Computed values

Task: estimate the PBEsol result for In2CuGa3O6 (space group C2/m).
Answer: volume 12.1 Å³ per atom

Q: What does HSEsol give for MgNbPt₂ (space group P4/mmm)?
A: The volume is 15.4 Å³ per atom.

Task: estimate the PBEsol result for Lu2PdAg (space group P4/mmm) (+1% uniaxial strain along [110]).
Answer: volume 20.6 Å³ per atom

Q: What does PBEsol give for TaTiN₂ (space group Pmn2₁)?
A: The volume is 12.4 Å³ per atom.

Task: estimate the MACE-MPA-0 (machine-learned potential) result for BaMgPt₂O₆ (space group Amm2).
Answer: volume 12.8 Å³ per atom

Task: estimate the SevenNet-l3i5 (machine-learned potential) result for KIrSe₂ (space group P3̄m1).
Answer: volume 24.3 Å³ per atom

Task: estimate the optB88-vdW result for chalcopyrite CuGaTe2 (space group I-42d) (+1.5% uniaxial strain along [001]).
Answer: volume 29.1 Å³ per atom

Task: estimate the PET-MAD-S 1.6 (machine-learned potential) result for Nb₂Cu (space group P2₁/m).
Answer: volume 15.9 Å³ per atom

Task: estimate the MACE-MPA-0 (machine-learned potential) result for SnB₂TiO₆ (space group R3̄) (under biaxial strain of +0.8% in the (112̄0) plane).
Answer: volume 11.6 Å³ per atom

Task: estimate the SCAN result for B1 aluminum arsenide.
Answer: volume 18.2 Å³ per atom
When AlAs (F-43m) is measured, the volume is 22.67 Å³/atom (diffraction).

Task: estimate the HISS result for KNi₂Se₂ (space group I4/mmm) (pressurized to 4 GPa) (remark: doubtful: it relaxed to a cell whose proportions differ from the given one's by over 8%).
Answer: volume 18.7 Å³ per atom
Experiment gives KNi2Se2 (I4/mmm) at ambient pressure a volume of 20.49 Å³/atom (300 K, diffraction).

Task: estimate the PBEsol result for SrCaCl4 (space group P4/nmm) (2 + 2 superlattice).
Answer: volume 25.8 Å³ per atom

Q: What does PET-MAD-S 1.6 (machine-learned potential) give for ordered Sc₀.₅In₀.₂₅Al₀.₂₅N (space group R3̄m) (uniaxial strain ∥ [0001]: +2%)?
A: The volume is 11.0 Å³ per atom.

Q: What does PBEsol give for ScGaAlN3 (space group Imm2) (at 2.5 GPa)?
A: The volume is 9.6 Å³ per atom.

Q: What does r2SCAN+SOC give for LaZnGa₂Al₄ (space group P4/mmm)?
A: The volume is 19.3 Å³ per atom.

Task: estimate the rVV10 result for FrScTe₂ (space group P6₃/mmc).
Answer: volume 37.3 Å³ per atom

Task: estimate the PET-OMat-S (machine-learned potential) result for ZrHfNbN₃ (space group P3m1).
Answer: volume 11.6 Å³ per atom

Q: What does PBEsol give for Na2AuH5 (space group I4mm)?
A: The volume is 12.3 Å³ per atom.

Q: What does PBEsol give for chalcopyrite copper gallium diselenide (uniaxial strain ∥ [100]: +1.6%)?
A: The volume is 21.6 Å³ per atom.
When unstrained CuGaSe2 (I-42d) is measured, the volume is 21.76 Å³/atom (293 K, diffraction).

Q: What does r2SCAN give for ordered CoAlSi₀.₇₅Ge₀.₂₅ (space group I4mm)?
A: The volume is 13.3 Å³ per atom.

Q: What does r2SCAN give for FeIr₂Rh (space group I4̄m2) (pressurized to 4 GPa)?
A: The volume is 13.5 Å³ per atom.

Task: estimate the LDA result for TaWN2 (space group Cmc21).
Answer: volume 10.2 Å³ per atom

Task: estimate the r2SCAN result for Pb₃CdS₄ (space group C2/m).
Answer: volume 25.1 Å³ per atom

Q: What does PBEsol give for Ru₂GeGa (space group P4/mmm)?
A: The volume is 13.4 Å³ per atom.

Q: What does r2SCAN give for chalcopyrite silver aluminum telluride (uniaxial strain ∥ [110]: +0.8%)?
A: The volume is 30.8 Å³ per atom.
As measured, unstrained AgAlTe2 (I-42d) has a volume of 29.31 Å³/atom (diffraction).

Task: estimate the MS2 result for YGe₂ (space group P6/mmm).
Answer: volume 21.2 Å³ per atom

Task: estimate the PET-OMat-S (machine-learned potential) result for SnPbCl₄ (space group P1̄).
Answer: volume 30.8 Å³ per atom

Task: estimate the PBEsol result for Na₂CdSe₂ (space group P3m1).
Answer: volume 24.6 Å³ per atom

Task: estimate the optB86b-vdW result for AuGeAs (space group P3m1).
Answer: volume 19.5 Å³ per atom

Q: What does LDA give for SrAl₂SiSn (space group P3m1)?
A: The volume is 24.0 Å³ per atom.

Task: estimate the r2SCAN result for ordered Cs₀.₅Rb₀.₅Br (space group P6̄m2).
Answer: volume 44.9 Å³ per atom

Task: estimate the r2SCAN result for Ba2Mn3As2O2 (space group I-4m2).
Answer: volume 19.6 Å³ per atom